* Ti3Al2 (R-3m): r2SCAN maximum atomic magnetic moment μ_max 0.76 Bohr magnetons, μ_0M_s 0.21 T, magnitude of the spin polarisation P at the Fermi energy 34 %, energy gain of the FM state over the most stable alternative spin configuration 11 meV per magnetic atom
* SrZn₂O₃ (Immm, orthorhombic): PBEsol, with HSE06's band energies hole mobility μh along the most favorable axis, calculated with full matrix elements 31 cm²/Vs, thermopower magnitude at a hole density of 10¹⁸ cm⁻³ from the same model 600 μV K⁻¹, HSE06 valence-band density-of-states mass 3.23 m₀, n-type weighted mobility μn(md*/m0)^(3/2) 22 cm²/Vs, hole mobility weighted by the density-of-states effective mass to the power 3/2 80 cm²/Vs, μ_amb 25.3 cm²/Vs
* CaGe4O9 (C2): r²SCAN+rVV10 net magnetic moment μ 0.00 μB per atom
* Rh2O3(II)-type Ga₂O₃: Boltzmann equation in r²SCAN r2SCAN BTE coherent share of κ_lat at 300 K 7.00 %, highest-to-lowest directional ratio of lattice thermal conductivity κl at 300 K obtained by solving the BTE with r2SCAN force constants 1.13, r2SCAN BTE phonon thermal conductivity κph in the direction of poorest heat conduction at 300 K 8.93 W/mK, average phonon broadening relative to mode frequency at 300 K from the BTE with the r2SCAN functional 2.10 %, r2SCAN BTE lattice thermal conductivity at 300 K, averaged over x, y and z 9.49 W/mK, direction-averaged κL (r2SCAN, 300 K, 20 nm grains) 4.42 W/mK; vs expt.: Ga2O3 (β, C2/m): thermal conductivity 21 W/(m K)
* K₂C₂O₄ (Pbam, orthorhombic): r2SCAN V/N 14.2 Å3/atom; vs expt.: volume 14.35 Å³/atom (diffraction)
* Ho2MgGeO6 (P21/c): Boltzmann equation in the hybrid HSE06 relative coherence contribution to the lattice thermal conductivity at 300 K (BTE, HSE06) 6.32 %, κL,max/κL,min at 300 K (HSE06, BTE) 1.05, smallest eigenvalue of the HSE06 κl tensor at 300 K 6.65 W/mK, mean relative phonon linewidth at 300 K (BTE, HSE06) 2.04 %, direction-averaged lattice thermal conductivity κ_lat at 300 K from the HSE06 phonon BTE 6.77 W/mK
* Pt3ZnB (R-3m): phonons alone in r²SCAN, at 300 K electronic mean free path ℓ at T = 300 K calculated with r²SCAN 7.9 nm
* PtGaSn (F4̄3m, cubic): r2SCAN V/N 20.0 Å3/atom
* CaLu2O4 (Cmcm): r2SCAN net magnetic moment μ 0.00 μB per atom
* HgZn₃Se₄ (P4̄3m, cubic): r2SCAN r2SCAN electron-phonon coupling constant λ at a doping of 0.1 holes per atom 0.25, r2SCAN ωln for hole doping of 0.1 per atom 8.7 meV, superconducting critical temperature Tc at a hole doping of 0.1 per atom (anisotropic theory, r2SCAN) 0.0 K, SC transition temperature (r2SCAN, hole-doped, 0.1 h⁺/atom) 0.0 K
* Hg₄CdSe₅ (I4̄m2, tetragonal): r2SCAN V/N 29.4 Å3/atom
* Li₃VS₄ (P4̄3m, cubic): DD-RSH-CAM calculated VBM–CBM gap 5.02 eV